When HgO (Pnma) is measured, the band gap is 1.9 eV (powder). Within DFT-PBEsol, hexagonal mercury oxide is found to have a calculated energy band gap of 1.42 eV.

In experiments on Ag2Sn2Sr (I4/mmm), the volume is 25.58 Å³/atom (diffraction). Within PET-OMAD-S (machine-learned potential), Ag2Sn2Sr (I4/mmm) is found to have a volume per atom of 24.8 Å^3/atom.

Within DFT (r2SCAN), AsP3 (R3) is found to have a static k value of 14.3.

Within r²SCAN+rVV10, HfTe4Ti (P2/m) is found to have an average DOS within approximately ±0.2 eV of the Fermi level of 0.324 states/eV per atom.

As2CRb2 (C2/m) was studied in DFT (r2SCAN) (remark: doubtful), where its m_h* (harmonic average over directions) equals 1.497 mₑ.

N6Zn (P21/c) (+0.75% strain applied along the [010] axis) was studied in GAM, where its calculated energy band gap equals 3.68 eV.

Ge2Ni2PdV (P4mm) (external pressure of 10 GPa) was studied in DFT (r2SCAN), where its calculated energy band gap equals 0.00 eV.

AsISe (P3m1) was studied in r²SCAN+D3(BJ), where its formation energy from the elements equals -0.26 eV per atom.

Within DFT (r2SCAN), NbNi3 (Fmmm) is found to have an average DOS within approximately ±0.4 eV of the Fermi level of 0.489 states/eV per atom and a maximum phonon frequency at Γ (simulation cell) of 261.8 cm⁻¹.

Within DFT-PBEsol, Mg3Ti2Ru (P4/mmm) (on the lattice of Mg3Sc2Ru) is found to have an average DOS within approximately ±0.2 eV of the Fermi level of 1.092 states/eV per atom, a polarization-averaged intraband plasma energy of 3.092 eV, a free-carrier plasma energy in the ab plane of 3.320 eV, a Drude ħω_p (c-axis component) of 2.578 eV, a ⟨ρλ⟩ (orientational average) of 15.60 10⁻¹⁶ Ω m² and a basal-plane resistivity scaling figure of merit (ρ_0λ) of 13.93 10⁻¹⁶ Ω m².

AlGe2Sb (I-42d) (-0.8% isotropic strain within the (001) plane) was studied in MS1, where its volume per atom equals 26.3 Å^3/atom.

Within r²SCAN+SOC, CsBiN (C2/m) (+1% biaxial strain in the (010) plane) is found to have a volume per atom of 38.1 Å^3/atom.

Ge2O8SiSn (P-4) was studied in DFT-PBEsol, where its elastic stiffness c33 equals 54.50 GPa, its elastic stiffness c44 equals 9.84 GPa, its Poisson's ratio ν_H in the Hill approximation equals 0.256, its longitudinal sound speed in the polycrystalline material equals 3.464 km s⁻¹, its polycrystalline transverse sound velocity equals 1.985 km s⁻¹ and its Debye temperature from elastic constants equals 255.8 K.

Pd3W (I4/mmm) (+2% strain applied along the [110] axis) was studied in DFT-PBEsol, where its volume per atom equals 14.6 Å^3/atom.

Within DFT-PBEsol, BeZnSi2P4 (I-4) (remark: doubtful) is found to have an electron effective mass of 0.31 mₑ.

Mg3ZnO4 (Cmmm) was studied in PBEsol on HSE06 bands + SOC, where its μ_n (directional avg., T = 300 K) equals 243.6 cm² V⁻¹ s⁻¹.

Within DFT-PBEsol, RbGaGeBrCl5 (P1) is found to have a mean high-frequency relative permittivity of 3.294 and an orientationally averaged refractive index in the long-wavelength limit of 1.815.

Within DFT-PBEsol, L12 Pt3In (Pm-3m) is found to have an average DOS within approximately ±0.4 eV of the Fermi level of 0.675 states/eV per atom and a maximum phonon frequency at Γ (simulation cell) of 193.6 cm⁻¹.

trimagnesium dinitride (R-3c) (external pressure of 8 GPa) was studied in DFT (r2SCAN), where its volume change equals -5.593 %.

Zr3Zn (Pmmm) was studied in WC, where its min. optical phonon freq. at Γ (imag. as negative) equals 114.1 cm⁻¹.

Within DFT (LDA), SrTl (Pm-3m) is found to have an average DOS within approximately ±0.2 eV of the Fermi level of 0.546 states/eV per atom and an average Fermi velocity of 7.781 10⁵ m/s.

Within DFT (r2SCAN), Y2CoAl3 (Cm) is found to have a formation energy from the elements of -0.41 eV per atom.

Within DFT-PBEsol, trirutile magnesium ditantalate (+1.6% strain applied along the [110] axis) (remark: without LO-TO splitting) is found to have a highest-frequency Γ mode without LO–TO splitting of 865 cm⁻¹.

CHf3N3Ti (Pm-3m) (at the lattice parameters of Hf3ZrCN3) was studied in DFT (r2SCAN), where its mean nearest-neighbour distance equals 2.285 Å and its avg. NN distance at the Ti site (6 neighbors) equals 2.285 Å.